Benchmark for Hf3Ge2 (P4/mbm)

### Lattice constant c
| source | value | notes |
|---|---|---|
| measured | 3.72 Å | U3Si2 type |
| DFT-PBE | 3.702 Å | calculated |
| DFT (LDA) | 3.613 Å | calculated |
| BEEF-vdW | 3.703 Å | calculated |
| vdW-DF3-opt2 | 3.669 Å | calculated |
| r2SCAN+D3 | 3.683 Å | calculated |
| PBE0 | 3.715 Å | calculated |
| DFT (r2SCAN) | 3.702 Å | calculated |
| hybrid DFT (HSE06) | 3.715 Å | calculated |
| r2SCAN0 | 3.707 Å | calculated |
| r2SCAN-L | 3.703 Å | calculated |
| HSEsol | 3.684 Å | calculated |
| DFT-PBEsol | 3.65 Å | calculated |
| LAK | 3.745 Å | calculated |
| r2SCANh | 3.707 Å | calculated |

### Resistivity at 300 K
| source | value | notes |
|---|---|---|
| measured | 110 μΩ cm | polycrystal, 293 K, four-probe |
| DFT (r2SCAN) | 45 μΩ cm | calculated |
| PBEsol + SOC | 41 μΩ cm | calculated |

### Lattice constant a
| source | value | notes |
|---|---|---|
| measured | 7.06 Å | U3Si2 type |
| rVV10 | 7.209 Å | calculated |
| optB88-vdW | 7.139 Å | calculated |
| vdW-DF-cx | 7.09 Å | calculated |
| OFR2 | 7.084 Å | calculated |
| PBE0 | 7.119 Å | calculated |
| revPBE+D3 | 7.077 Å | calculated |
| r2SCANh | 7.108 Å | calculated |
| r2SCAN+D4 | 7.105 Å | calculated |
| DFT-PBE | 7.165 Å | calculated |
| DFT (LDA) | 7.02 Å | calculated |
| DFT (r2SCAN) | 7.115 Å | calculated |
| DFT-PBEsol | 7.088 Å | calculated |
| hybrid DFT (HSE06) | 7.086 Å | calculated |
| revTPSS | 7.08 Å | calculated |